Q: What does LDA give for Ge2N2O (space group Cmc21) (+2% uniaxial strain along [010])?
A: The m$_{e}$* is 0.32 m_e.

Task: estimate the PBEsol result for TiInCl$_{6}$ (space group R$\bar{3}$).
Answer: calculated density 3.349 g/cm³, nearest-neighbor distance averaged over all atoms 2.392 Å, lattice constant a 6.186 Å, unit-cell parameter c 16.85 Å and average nearest-neighbor distance at the 2-coordinate Cl site 2.486 Å

Q: What does PBEsol give for Zr$_{2}$RuGe$_{2}$ (space group P4/mbm)?
A: The elastic stiffness constant C$_{33}$ is 241.9 GPa, the elastic stiffness constant C$_{44}$ is 109.4 GPa, the Poisson's ratio ν$_{H}$ in the Hill approximation is 0.291, the polycrystalline longitudinal sound velocity is 5.790 km/s, the polycrystalline shear wave velocity is 3.144 km/s and the θ$_{D}$^el is 405.4 K.

Task: estimate the PBEsol+SOC result for SmB5C (space group P4mm, No. 99) (+1% equibiaxial strain in (001)).
Answer: magnetization M 0.8 μ_B/atom

Task: estimate the r2SCAN result for L12 Fe$_{3}$Ga (space group Pm$\bar{3}$m).
Answer: electronic DOS in a window of about ±0.2 eV centered on the Fermi energy 0.397 states/eV per atom, average v$_{F}$ 3.593 10⁵ m/s, spin polarization ratio near the Fermi energy -40.83 % and largest on-site spin moment 2.576 Bohr magnetons
As measured, Fe3Ga (Fm-3m) has an ordered moment of 2.18 μB (for Fe, 298 K, site D).

Task: estimate the SCAN result for AlSiO3 (space group P-31m) (+1% uniaxial strain along [1-100]).
Answer: hole effective mass m$_{h}$* harmonically averaged over directions 0.847 m_e

Q: What does HSE12 give for BaLiSi (space group P6$_{3}$/mmc) (fixed BaZnSi cell)?
A: The calculated band gap is 0.0 eV.

Q: What does rev-vdW-DF2 give for CaS$_{2}$C$_{2}$O$_{6}$F$_{6}$ (space group R$\bar{3}$) (ε$_{biax}$ = +2.4% in the (0001) plane, all other strains zero)?
A: The m$_{e}$* is 0.87 m_e.

Q: What does MACE-MPA-0 (machine-learned potential) give for Sc3Ru2Ga (space group P4/mmm) (-2% biaxial strain in the (001) plane)?
A: The volume per atom is 17 Å3/atom.

Task: estimate the r2SCAN+SOC result for ZrPtSi (space group Pnma) (uniaxial strain ∥ [100]: +3.6%).
Answer: volume per atom 17 Å3/atom
In the lab, unstrained ZrPtSi (Pnma) shows a volume of 16.17 Å³/atom (295 K, diffraction).

Q: What does WC give for ZnIn$_{2}$GeO$_{6}$ (space group P4/mmm) (remark: doubtful: it includes the strain energy of another functional's geometry)?
A: The ΔH$_{f}$ is -1.0 eV atom⁻¹.

Task: estimate the r2SCAN result for LaAg$_{2}$O$_{4}$ (space group I4$_{1}$/a) ((001) biaxial strain, ε = -1.5%).
Answer: lattice constant a 5.993 Å, unit-cell parameter c 10.53 Å, calculated density 7.350 g/cm³, nearest-neighbor distance averaged over all atoms 2.116 Å, shortest bond length from Ag to its first coordination sphere 2.051 Å and maximum first-shell bond length around silver 2.080 Å